DFT results

## ZnRu$_3$Mn$_3$P$_4$ (P$\bar{6}$m2), Se$_{\mathrm{P}}$ center (9-fold site), 1 out of 12
vdW-DF2 results
remark: doubtful: it includes the strain energy of another functional's geometry
substitution energy: 1.76 eV

## huntite-type Al$_3$YbB$_4$O$_{12}$, neutral V$_{\mathrm{Al}}$ center, 40-atom supercell, referenced to the pure elements
DFT-r2SCAN results
formation energy: 14.37 eV

## Sn$_3$Pd$_2$ (P6$_3$/mmc), (0001) surface plane, 13.0 Å thin film
HISS results
calculated band gap: 0.00 eV

## SnV$_2$TaS$_8$ (P2/m)
DFT (LDA) results
net magnetic moment: 0.13 μB/atom

## K3PdH5 (P4/mbm), Ag substituting for K (10-fold site), 1 in 12
DFT-HSE06 results
substitution energy: 1.14 eV

## Y2CuAs2, (11-20) film, about 8 Å thick (on the ordered crystal's own axes)
DFT (LDA) results
work function: 3.56 eV

## Ni$_2$Pt (Cmcm), (010) surface plane, 11.0 Å thin film
DFT-PBEsol results
remark: doubtful
spin polarisation near the Fermi level: -63.67 %

## ZnBe$_3$Se$_4$ (P$\bar{4}$3m), Bi$_{\mathrm{Se}}$ center, 1 out of 32
DFT-r2SCAN results
net spin moment of the cell: 1 μB
largest spin moment on one atom: 0.182 μB

## MoTi$_2$C$_2$Si (P$\bar{6}$m2), neutral Ti$_{\mathrm{i}}$ center, 48-atom supercell, referenced to the pure elements
DFT-PBEsol results
formation energy: 0.94 eV

## Ag2In3Sn2 (C2/m), (100) surface, 8.3 Å film
DFT-PBEsol results
remark: doubtful
density of states within about 0.2 eV of the Fermi level: 0.391 states/eV per atom

## MgBaO$_2$ (P4/nmm), S$_{\mathrm{O}}$ center (6-fold site), 1 out of 16
DFT-HSE06 results
calculated widest gap near the Fermi level: 4.016 eV
calculated gap between filled and empty levels: 4.016 eV

## ScIrO4 (P21/c)
SevenNet-0 (machine-learned potential) results
lowest optical phonon at the zone centre (negative if imaginary): 71.00 cm⁻¹

## CdAg$_2$P$_2$S$_6$ (C2/c), atomically thin sheet, 1L
rVV10 results
calculated band gap: 1.82 eV
experimental value: bulk CdAg2P2S6 (C2/c): band gap 2.49 eV (298 K, diffuse reflectance)

## SnVS$_4$ (P2/c)
PBEsol+DMFT results
largest lasting moment of a d shell in the paramagnet: 0.834 μB
largest instantaneous moment of a d shell: 1.903 μB
mass enhancement of the quasiparticles: 1.747

## NiTe (R3m), atomically thin sheet, 3-layer-thick film
rVV10 results
cleavage energy: 0.63 J/m2

## SnAg$_3$Sb (P2$_1$/m)
DFT-r2SCAN results
density of states within about 0.4 eV of the Fermi level: 0.357 states/eV per atom